crystal & space group & system & method & calculated energy gap [eV] & experimental value \\
\hline
MgCdZnO$_{3}$ & P3m1 & - & HSE06 & 1.9 & - \\
Ca$_{2}$V$_{2}$O$_{7}$ (calcium pyrovanadate) & P$\bar{1}$ & +2% biaxial strain in the (001) plane, other dimensions held & r2SCAN & 3.1 & unstrained Ca2V2O7 (P-1): band gap 2.67 eV (powder, UV-visible absorption edge) \\